With r2SCAN+D3(BJ), we obtain for In₂Se₂S₃ [C2/m] a theoretical band gap of 1.06 eV.

Calculations on the YScAsTe(112̄0) surface [R3m] (film 10.0 angstroms in thickness) with HSE06 hybrid DFT yield a theoretical band gap of 0.00 eV.

With DFT (PBEsol), we obtain for the BaBi₅(100) surface [Immm] (film 10.1 angstroms in thickness) a theoretical band gap of 0.00 eV.

Experiment gives bulk KTaN2 (Pbca) a band gap of 2.5 eV (powder, diffuse reflectance). Calculations on the KTaN₂(110) surface [I4̄2d] (film 6.1 angstroms in thickness) with DFT (PBEsol) yield a theoretical band gap of 0.76 eV.

Calculations on the HfAs(110) surface [Cmcm] (film 10.0 angstroms in thickness) with HSE06 hybrid DFT yield a theoretical band gap of 0.00 eV.

Calculations on CsRbSn₄Br₁₀ [I422] with N12-SX yield a theoretical band gap of 3.26 eV.

With HSE06 hybrid DFT, we obtain for chalcopyrite CuBSe₂ a theoretical band gap of 2.38 eV.

With DFT (PBEsol), we obtain for the CsLaTe₂(112̄0) surface [R3̄m] (film 9.4 angstroms in thickness) a theoretical band gap of 1.71 eV.

With HSE06 hybrid DFT, we obtain for Y2ZrSb3 [I4/mmm] a theoretical band gap of 0.00 eV.

With rVV10, we obtain for a nanosheet of 1T-tantalum carbosulfide (2L) a theoretical band gap of 0.00 eV.

Calculations on Mn4Fe2PtNi3 [P4mm] with DFT (PBEsol) yield a theoretical band gap of 0.00 eV.

With HSE06 hybrid DFT, we obtain for the Sc₂BiTe(112̄0) surface [R3̄m] (film 4.2 angstroms in thickness) a theoretical band gap of 0.00 eV.